Computed values

orthorhombic In$_{2}$YAlN$_{4}$ [Ama2] was studied in PET-OMat-S+D3(BJ) (machine-learned potential), where its compression modulus equals 134 GPa. Within GGA-PBE, orthorhombic Ti$_{2}$CoNiGe$_{2}$ [Pmn2$_{1}$] is found to have a longest Co–neighbour distance in the first coordination sphere of 2.407 Å. rhombohedral Li$_{4}$Au$_{2}$GePb [R3m] was studied in GGA-PBE, where its calculated bandgap energy equals 0.00 eV. Within GGA-PBEsol, Mn2PCl [P3m1] (remark: not the ground state) is found to have a DOS within ~0.2 eV of E$_{F}$ of 0.694 states/eV per atom, an average band velocity magnitude at E$_{F}$ of 1.450 10⁵ m/s, a DOS spin polarization near E$_{F}$ of -73.31 % and a maximum spin magnetic moment on a single atom of 3.683 μB. In the lab, Al0.5In0.5N (alloy, wurtzite, P63mc) shows an optical gap of 2.56 eV (film, sputtered on sapphire, degenerate n-type 10^20-10^21 cm-3, Burstein-Moss shifted). InAlN2 [P3m1] was studied in GW (G0W0 from PBE), where its calculated direct gap E$_{g}$,dir equals 1.710 eV. Measurements on MoSSe (P3m1) find a band gap of 1.96 eV (film, 1 layer, 13 K, scanning tunnelling spectroscopy). Within GW (G0W0 from PBE), hexagonal MoSSe [P$\bar{6}$m2] (under uniaxial strain of +0.5% in the [0001] direction) is found to have a calculated bandgap energy of 1.11 eV. Within GGA-PBE, rhombohedral ScIn$_{2}$GaO$_{6}$ [R3] (under uniaxial strain of -2% in the [1$\bar{1}$00] direction) is found to have an effective mass of electrons of 0.29 m0. Within MACE-MPA-0 (machine-learned potential), ZrNiGe half-Heusler is found to have a ΔH$_{f}$ of -0.74 eV per atom. Within GGA-PBEsol, monoclinic ordered Zr$_{0.2}$Ti$_{0.8}$N [C2/m] is found to have a V/N of 9.8 Å³ per atom. orthorhombic CaMgF$_{4}$ [Pmn2$_{1}$] was studied in GGA-PBE, where its V/N equals 11.6 Å³ per atom. Within PET-OMat-S (machine-learned potential), tetragonal Li$_{2}$FeCuO$_{4}$ [I$\bar{4}$m2] (under uniaxial strain of -1.5% in the [001] direction) is found to have an energy difference ΔE with respect to the unstrained lattice of 0.936 meV atom⁻¹ and an applied uniaxial stress (σ > 0 for tension) of -2.249 GPa. Within GGA-PBEsol, orthorhombic CuAl$_{2}$O$_{2}$S$_{2}$ [Imma] (ε = +1.5% along [010], all other strain components zero) is found to have a DOS within ~0.4 eV of E$_{F}$ of 0.258 states/eV per atom, an energy difference ΔE with respect to the unstrained lattice of 1.056 meV atom⁻¹ and an applied uniaxial stress (σ > 0 for tension) of 2.038 GPa.